Measurements on CuBiW2O8 (P1) find a band gap of 1.8 eV (powder, UV-visible absorption).
Q: What does HSE06 hybrid DFT give for triclinic CuBiW2O8 (P1)?
A: The calculated band gap Eg is 2.55 eV.

Task: estimate the HSE06 hybrid DFT result for orthorhombic Nb2WCN2 (Amm2) (+3% shear strain between [010] and [001]).
Answer: calculated band gap Eg 0.00 eV

Task: estimate the HSE06 hybrid DFT result for cubic CdO2 (Pa-3).
Answer: cell volume per atom 12.5 Å3/atom

Q: What does BEEF-vdW give for monoclinic ordered InSb0.75P0.25 (Cm) (+2% uniaxial strain along [001]) (remark: without LO-TO splitting)?
A: The top zone-centre optical mode is 256 cm⁻¹.

Task: estimate the GGA-PBEsol result for In3Al3PAs5 (P3m1) (remark: without LO-TO splitting).
Answer: top zone-centre optical mode 423 cm⁻¹

Q: What does r2SCAN meta-GGA give for cubic CuPdP (F-43m)?
A: The cell volume per atom is 14.5 Å3/atom.

Q: What does PET-MAD-S 1.6 (machine-learned potential) give for triclinic Ge4RuP4 (P1) (-3% biaxial strain in the (001) plane)?
A: The cell volume per atom is 17.6 Å3/atom.

Measurements on unstrained Ge (4-layer polytype, P63/mmc) find a highest zone-centre phonon of 299 cm⁻¹ (powder, Raman).
Task: estimate the Tersoff (force field) result for hexagonal-diamond germanium (P63/mmc) (+2.4% biaxial strain in the (11-20) plane, other dimensions held) (remark: without LO-TO splitting).
Answer: top zone-centre optical mode 317 cm⁻¹

Task: estimate the PBEsol+U+D3(BJ)-ATM result for monoclinic ZnInGaTe2Se2 (C2).
Answer: cell volume per atom 27.0 Å3/atom

Task: estimate the r2SCAN meta-GGA result for tetragonal CoPtNi2N (P4/mmm) (remark: not the ground state; doubtful: the cell isn't fully relaxed).
Answer: total magnetic moment per atom 0.03 μB per atom

Task: estimate the HISS result for orthorhombic PtNiCu2Al4 (Pmmm).
Answer: calculated band gap Eg 0.00 eV

Q: What does SevenNet-l3i5 (machine-learned potential) give for tetragonal ordered Au2Te0.5Se2.5 (I4/m)?
A: The cell volume per atom is 23.1 Å3/atom.

Task: estimate the HSE06 hybrid DFT result for tetragonal LaO2 (I4/mmm).
Answer: cell volume per atom 13.5 Å3/atom

Task: estimate the GGA-PBEsol result for orthorhombic BaScCuS3 (Cmcm).
Answer: lowest q = 0 optical phonon frequency ν_opt (minus sign if imaginary) 66.52 cm⁻¹, lattice thermal conductivity at 300 K, averaged over x, y and z 3.343 W/m-K and directionally averaged lattice thermal conductivity at 300 K without isotope scattering 3.370 W/m-K

Task: estimate the DD-r2SCANH result for trigonal BaMg2PAs (P3m1).
Answer: calculated band gap Eg 1.92 eV

Q: What does vdW-DF2 give for cubic PtAg3 (Pm-3m) (-1% uniaxial strain along [001])?
A: The cell volume per atom is 19.1 Å3/atom.

In experiments on unstrained KTaO3 (Pm-3m), the volume is 12.69 Å³/atom (298 K, diffraction).
Q: What does GGA-PBEsol give for KTaO3 (Pm-3m) (-2% uniaxial strain along [111])?
A: The cell volume per atom is 12.6 Å3/atom.

Q: What does GGA-PBEsol give for tetragonal LuTiSn (P4/nmm)?
A: The D(E) averaged from about 0.2 eV below to about 0.2 eV above EF is 0.909 states/eV per atom, the direction-averaged ωp is 2.546 eV, the free-carrier plasma energy in the ab plane is 2.859 eV, the c-axis Drude plasma frequency is 1.758 eV, the product of resistivity and electron mean free path, averaged over directions is 21.20 10⁻¹⁶ Ω m² and the product of resistivity and electron mean free path in the ab plane is 16.70 10⁻¹⁶ Ω m².

Task: estimate the DFT-LDA result for monoclinic ordered Mg0.25Cd0.25Zn0.5Te0.5S0.5 (P2).
Answer: mh* (harmonic average over directions) 0.257 m_0 and energy relative to the composition-weighted average of MgCdZn2S4 and MgCdZn2Te4 in their P-42m forms 51.46 meV/atom

Task: estimate the r2SCAN meta-GGA result for monoclinic GaAl2In2BAs6 (Cm).
Answer: conduction-band effective mass 0.09 m_0

Task: estimate the HSE06 hybrid DFT result for cubic ZrMnCoGe (F-43m) (+1.5% biaxial strain in the (001) plane).
Answer: cell volume per atom 13.7 Å3/atom

Task: estimate the HSE06 hybrid DFT result for orthorhombic Mo2TiSi3 (Amm2) (-0.75% uniaxial strain along [010]) (remark: without LO-TO splitting).
Answer: top zone-centre optical mode 409 cm⁻¹

Q: What does DFT-LDA give for CaGaN (P42/mmc)?
A: The ΔEf is -0.63 eV/atom.

Q: What does PET-OMat-S (machine-learned potential) give for AgNi2Ga (P4/mmm)?
A: The C44 is 86.94 GPa, the Poisson's ratio (Voigt–Reuss–Hill average) is 0.315, the longitudinal wave speed cL in a polycrystal is 4.920 km s⁻¹, the polycrystalline transverse sound velocity is 2.556 km s⁻¹ and the Debye temperature derived from elastic moduli is 360.1 K.